Computed values

[HISS] UCu2P2 [P-3m1]: DOS within ~0.2 eV of E_F = 0.045 states/eV per atom, spin polarisation near the Fermi level = 93.17 %, largest single-site spin moment (m_max) = 1.833 μ_B; vs measured: ordered moment = 2 μB (for U)
[HSE06 hybrid DFT] SSe3Zr4 [#5]: volume per atom = 19.2 Å³/atom
[rVV10] C6H14Se5 [#5], external pressure of 3 GPa (remark: doubtful): harmonic average of the effective mass of holes over crystal directions = 0.930 m_e
[HSE06 hybrid DFT] BBe2HO3 [#167], (0001) biaxial strain, ε = +3%: computed lowest direct band-gap energy E_dir = 7.578 eV, harmonic average of the effective mass of holes over crystal directions = 1.479 m_e, average of the two in-plane principal stresses (tension taken as positive) = 11.76 GPa